Computed values

Crystal & Space group & System & experimental value & Method & Remark & Result \\
\hline
AsBi$_{4}$P & Cm & - & - & r2SCAN+D3(BJ) & - & density 8.418 g/cm³; mean distance to the nearest neighbour 2.749 Å; lattice constant a 11.84 Å; lattice constant b 4.169 Å; lattice constant c 8.360 Å; β of the conventional cell 115.7 ° \\
Zr$_{3}$C$_{2}$As & P6$_{3}$/mmc & - & - & DFT-r2SCAN & - & density 6.737 g/cm³; mean distance to the nearest neighbour 2.406 Å; lattice constant a 3.437 Å; lattice constant c 17.95 Å; mean distance from the Zr site to its first shell of neighbours 2.368 Å \\
NaYS$_{2}$ & P2/m & - & - & DFT-r2SCAN & - & density 3.041 g/cm³; mean distance to the nearest neighbour 2.740 Å; lattice constant a 6.923 Å; lattice constant b 3.964 Å; lattice constant c 7.171 Å; β of the conventional cell 102.4 ° \\
ScV2Ga4 & I4/mmm & - & a = 6.432, c = 5.216 Å (experimental value quoted from Grin et al.) & DFT-r2SCAN & - & density 6.601 g/cm³; mean distance to the nearest neighbour 2.596 Å; lattice constant a 6.448 Å; lattice constant c 5.152 Å; mean distance from the Sc site to its 4 nearest neighbours 2.743 Å \\
zincblende gallium antimonide & - & - & density 5.6 g/cm³, a = 6.096 Å (zincblende, 298 K) & DFT-r2SCAN & - & density 5.516 g/cm³; mean distance to the nearest neighbour 2.655 Å; lattice constant a 6.132 Å; mean distance from Sb to its 4 nearest neighbours 2.655 Å \\
HgBe$_{3}$Te$_{4}$ & P$\bar{4}$3m & under biaxial strain of +3% in the (110) plane & - & DFT-r2SCAN & - & density 5.741 g/cm³; mean distance to the nearest neighbour 2.538 Å; shortest distance from Hg to its first shell of neighbours 2.782 Å; longest distance from Hg to its first shell of neighbours 2.787 Å; strain normal to the (110) plane -1.778 % \\
GaV$_{3}$N & Cmcm & - & - & DFT-r2SCAN & - & density 6.686 g/cm³; mean distance to the nearest neighbour 2.103 Å; lattice constant a 2.965 Å; lattice constant b 10.14 Å; lattice constant c 7.818 Å; mean distance from V to its 2 nearest neighbours 1.989 Å \\
SrIrAl4Si2 & P4/mmm & - & - & DFT-r2SCAN & - & density 4.983 g/cm³; mean distance to the nearest neighbour 2.575 Å; lattice constant a 4.217 Å; lattice constant c 8.318 Å; mean distance from the Sr site to its 16 nearest neighbours 3.352 Å \\
cubic perovskite calcium ferrate(IV) & Pm$\bar{3}$m & - & - & DFT-r2SCAN & - & density 4.548 g/cm³; mean distance to the nearest neighbour 2.028 Å; lattice constant a 3.745 Å; mean distance from the Ca site to its 12 nearest neighbours 2.648 Å \\
WPdP$_{2}$ & P6$_{3}$/mmc & - & - & DFT-r2SCAN & - & density 9.672 g/cm³; mean distance to the nearest neighbour 2.464 Å; lattice constant a 3.414 Å; lattice constant c 11.98 Å; mean distance from the Pd site to its 6 nearest neighbours 2.499 Å \\
SnSi$_{7}$ & Pmm2 & - & - & DFT-r2SCAN & - & density 3.021 g/cm³; mean distance to the nearest neighbour 2.381 Å; lattice constant a 3.937 Å; lattice constant b 7.885 Å; lattice constant c 5.582 Å; mean distance from the Sn site to its 4 nearest neighbours 2.553 Å \\
BeCdGeS3O & P1 & - & - & DFT-r2SCAN & - & density 3.875 g/cm³; mean distance to the nearest neighbour 1.949 Å; lattice constant a 5.249 Å; lattice constant b 5.531 Å; lattice constant c 5.781 Å; mean distance from O to its 2 nearest neighbours 1.682 Å \\
AlGa$_{6}$InN$_{8}$ & P$\bar{4}$2m & - & - & DFT-r2SCAN & - & density 5.953 g/cm³; mean distance to the nearest neighbour 1.944 Å; lattice constant a 4.546 Å; lattice constant c 9.074 Å; mean distance from the In site to its 4 nearest neighbours 2.118 Å \\
CdSe & P3121 & - & CdSe (P63mc): density 5.66 g/cm³ & DFT-PBEsol & doubtful & density 6.355 g/cm³ \\
CdO & Fm-3m & +1.6% biaxial strain in the (001) plane & unstrained CdO (rock-salt, Fm-3m): density 8.15 g/cm³ & DFT-r2SCAN & - & density 8.054 g/cm³; mean distance to the nearest neighbour 2.316 Å; shortest distance from O to its first shell of neighbours 2.316 Å; longest distance from O to its first shell of neighbours 2.391 Å; strain normal to the (001) plane -1.556 % \\
Pd5Ge7 & I4mm & - & - & DFT-r2SCAN & - & density 8.283 g/cm³; mean distance to the nearest neighbour 2.506 Å; lattice constant a 8.133 Å; lattice constant c 6.307 Å; mean distance from the Ge site to its first shell of neighbours 2.706 Å \\
Pd7Zn & Fm-3m & - & - & DFT-r2SCAN & - & density 11.44 g/cm³; mean distance to the nearest neighbour 2.750 Å; lattice constant a 7.779 Å; mean distance from the Zn site to its 12 nearest neighbours 2.750 Å \\
Ni$_{5}$Sc & Cmmm & - & - & DFT-r2SCAN & - & density 7.932 g/cm³; mean distance to the nearest neighbour 2.473 Å; lattice constant a 3.612 Å; lattice constant b 10.85 Å; lattice constant c 3.616 Å; mean distance from the Sc site to its 12 nearest neighbours 2.594 Å \\
LiF & Fm-3m & -0.8% biaxial strain in the (110) plane & unstrained LiF (cubic, Fm-3m): density 2.64 g/cm³ (298 K) & DFT-PBEsol & - & density 2.719 g/cm³; mean distance to the nearest neighbour 1.985 Å; shortest distance from Li to its first shell of neighbours 1.985 Å; longest distance from Li to its first shell of neighbours 1.998 Å; strain normal to the (110) plane 0.399 % \\
SnIn$_{2}$I$_{4}$ & C2/m & at 1 GPa & - & DFT-PBEsol & - & density 5.704 g/cm³; mean distance to the nearest neighbour 3.153 Å; shortest distance from I to its first shell of neighbours 3.127 Å; longest distance from I to its first shell of neighbours 3.822 Å; change in volume -16.83 % \\
Na2Te & P4/nmm & - & Na2Te (Fm-3m): density 2.9 g/cm³ & DFT-HSE06 & - & density 3.209 g/cm³; mean distance to the nearest neighbour 3.096 Å; lattice constant a 4.735 Å; lattice constant c 8.013 Å; mean distance from the Na site to its first shell of neighbours 3.469 Å \\
HfLa$_{2}$MgO$_{6}$ & R$\bar{3}$ & - & - & DFT-r2SCAN & - & density 7.326 g/cm³; mean distance to the nearest neighbour 2.131 Å; lattice constant a 5.732 Å; lattice constant c 13.78 Å; mean distance from the Hf site to its 6 nearest neighbours 2.069 Å \\
RbCsO$_{2}$ & C222$_{1}$ & - & - & DFT-r2SCAN & - & density 4.293 g/cm³; mean distance to the nearest neighbour 2.183 Å; lattice constant a 7.327 Å; lattice constant b 7.525 Å; lattice constant c 7.026 Å; mean distance from Cs to its 6 nearest neighbours 2.961 Å \\
SnAlO$_{3}$ & P$\bar{3}$1m & - & - & DFT-r2SCAN & - & density 4.659 g/cm³; mean distance to the nearest neighbour 1.912 Å; lattice constant a 4.969 Å; lattice constant c 6.459 Å; mean distance from the Sn site to its 3 nearest neighbours 1.973 Å \\
Au$_{2}$BaTe$_{2}$ & I4/mmm & - & - & DFT-HSE06 & - & density 9.145 g/cm³; mean distance to the nearest neighbour 3.025 Å; lattice constant a 4.411 Å; lattice constant c 14.68 Å; mean distance from the Au site to its 8 nearest neighbours 2.999 Å \\
Ti$_{5}$Zn & P$\bar{6}$m2 & - & - & DFT-r2SCAN & - & density 4.977 g/cm³; mean distance to the nearest neighbour 2.832 Å; lattice constant a 2.911 Å; lattice constant c 13.85 Å; mean distance from the Zn site to its 12 nearest neighbours 2.883 Å \\
AgSn2 & P63/mmc & - & - & DFT-PBEsol & - & density 8.272 g/cm³; mean distance to the nearest neighbour 2.987 Å; lattice constant a 3.264 Å; lattice constant c 15.03 Å; mean distance from the Sn site to its 12 nearest neighbours 3.239 Å \\
Zn$_{4}$V$_{3}$ & P6/mmm & - & - & DFT-r2SCAN & - & density 6.943 g/cm³; mean distance to the nearest neighbour 2.528 Å; lattice constant a 4.822 Å; lattice constant c 4.921 Å; mean distance from the Zn site to its first shell of neighbours 2.863 Å \\
AgLiNaP & F$\bar{4}$3m & - & - & DFT-PBEsol & - & density 4.398 g/cm³; mean distance to the nearest neighbour 2.745 Å; lattice constant a 6.340 Å; mean distance from the P site to its 8 nearest neighbours 2.745 Å \\
KGeP & P3m1 & - & - & DFT-r2SCAN & - & density 3.130 g/cm³; mean distance to the nearest neighbour 2.703 Å; lattice constant a 3.751 Å; lattice constant c 6.213 Å; mean distance from the K site to its 6 nearest neighbours 3.340 Å \\
NbAgCu4 & F-43m & - & - & DFT-r2SCAN & - & density 9.470 g/cm³; mean distance to the nearest neighbour 2.555 Å; lattice constant a 6.833 Å; mean distance from the Nb site to its 16 nearest neighbours 2.865 Å \\
Ti$_{3}$S$_{4}$Se$_{2}$ & P3m1 & - & - & r2SCAN+D3(BJ) & - & density 3.972 g/cm³; mean distance to the nearest neighbour 2.442 Å; lattice constant a 3.441 Å; lattice constant c 17.52 Å; mean distance from the Ti site to its 6 nearest neighbours 2.459 Å \\